When VW2MoSi8 (Cmmm) is calculated with HISS, the density of states within about 0.4 eV of the Fermi level is 0.196 states/eV per atom.
We ran r2SCAN+D3(BJ)-ATM on Hf3In2Ti3 (C222) (remark: doubtful: the average over energy may be far from the value at the Fermi level itself, and can even change the other way) and found that its density of states within about 0.4 eV of the Fermi level is 0.891 states/eV per atom.
We ran r2SCAN+rVV10 on NbTe2 (P6_3/mmc) and found that its density of states within about 0.4 eV of the Fermi level is 0.631 states/eV per atom.
We ran r2SCAN on CrFeNi3Pd (R3m) (remark: not the ground state) and found that its density of states within about 0.4 eV of the Fermi level is 1.167 states/eV per atom, its spin polarisation near the Fermi level is -10.51 %, its highest zone-centre vibration of the computed cell is 381.8 cm⁻¹, its largest spin moment on one atom is 3.423 μB and its energy of mixing from CrPdNi4 and CrPdFe4 in the F-43m structure is -61.47 meV/atom.
We ran HSEsol on FeRuPt4 (Cmmm) and found that its density of states within about 0.4 eV of the Fermi level is 0.459 states/eV per atom, its spin polarisation near the Fermi level is 7.51 % and its largest spin moment on one atom is 3.715 μB.
When beta-CoGa is calculated with r2SCAN, the density of states within about 0.4 eV of the Fermi level is 0.571 states/eV per atom.
We ran LDA on Ni6SbSn (P-6m2) and found that its density of states within about 0.4 eV of the Fermi level is 0.763 states/eV per atom and its energy of mixing from Ni3Sn and Ni3Sb in the P63/mmc structure is -6.315 meV/atom.
We ran TPSS on In2O8PW (Cmmm) and found that its density of states within about 0.4 eV of the Fermi level is 0.205 states/eV per atom.
When B8CdMg3 (P6/mmm) is calculated with r2SCAN, the density of states within about 0.4 eV of the Fermi level is 0.200 states/eV per atom, the highest zone-centre vibration of the computed cell is 765.9 cm⁻¹ and the energy of mixing from MgB2 and CdB2 in the P6/mmm structure is 9.736 meV/atom.
We ran LDA on Al4B2Hf3 (R32) and found that its density of states within about 0.4 eV of the Fermi level is 0.156 states/eV per atom.
We ran r2SCAN+SOC on Al3Ru6TaZr2 (Cmmm) and found that its density of states within about 0.4 eV of the Fermi level is 0.410 states/eV per atom.
When Fe3Se4 (Fd-3m) (at 5 gigapascals) is calculated with PBEsol (remark: doubtful), the density of states within about 0.4 eV of the Fermi level is 1.017 states/eV per atom, the spin polarisation near the Fermi level is -31.25 % and the largest spin moment on one atom is 1.526 μB. In experiments on Fe3Se4 (C2/m), the ordered moment is 2.89 μB (for Fe, on one of the two iron sites, at 4.2 K, by neutron diffraction).
When BCo2GeLa (I4mm) is calculated with r2SCAN+rVV10, the density of states within about 0.4 eV of the Fermi level is 0.549 states/eV per atom.
When tetragonal MnN (+2.4% (001) biaxial strain) is calculated with LDA, the density of states within about 0.4 eV of the Fermi level is 0.550 states/eV per atom and the largest spin moment on one atom is 3.039 μB. Experimentally, unstrained MnN (θ, tetragonally distorted rocksalt, I4/mmm) has an ordered moment of 3.3 μB (for Mn, 298 K, neutron powder diffraction).
When CN3Nb4 (Fmm2) is calculated with optB86b-vdW, the density of states within about 0.4 eV of the Fermi level is 0.378 states/eV per atom.
We ran r2SCAN on MoPt8W (P4/m) and found that its density of states within about 0.4 eV of the Fermi level is 0.824 states/eV per atom, its highest zone-centre vibration of the computed cell is 189.7 cm⁻¹ and its energy of mixing from MoPt4 and WPt4 in the I4/m structure is -0.090 meV/atom.
We ran LDA on TaFeRu2 (P4/mmm) and found that its density of states within about 0.4 eV of the Fermi level is 1.172 states/eV per atom, its spin polarisation near the Fermi level is -22.39 % and its largest spin moment on one atom is 1.457 μB.
We ran LDA on PbSn2HgTe4 (P2/m) and found that its density of states within about 0.4 eV of the Fermi level is 0.354 states/eV per atom.
We ran PBEsol on Cu2O3Sr (Pmmn) (-1% [001] uniaxial strain) and found that its density of states within about 0.4 eV of the Fermi level is 0.302 states/eV per atom, its energy relative to the unstrained cell is 0.425 meV/atom and its uniaxial stress, positive in tension is -1.002 GPa.
We ran r2SCAN+D3(BJ) on TiTa2Nb3N6 (P3m1) and found that its density of states within about 0.4 eV of the Fermi level is 0.279 states/eV per atom.
We ran PBEsol on RuSi (Pnma) and found that its density of states within about 0.4 eV of the Fermi level is 0.635 states/eV per atom.
We ran optB86b-vdW on La3P2Te (Immm) and found that its density of states within about 0.4 eV of the Fermi level is 0.372 states/eV per atom.
When AgAl5 (C2/m) is calculated with optPBE-vdW, the density of states within about 0.4 eV of the Fermi level is 0.387 states/eV per atom.
We ran WC on AgPd2Pt5 (Amm2) and found that its density of states within about 0.4 eV of the Fermi level is 1.361 states/eV per atom.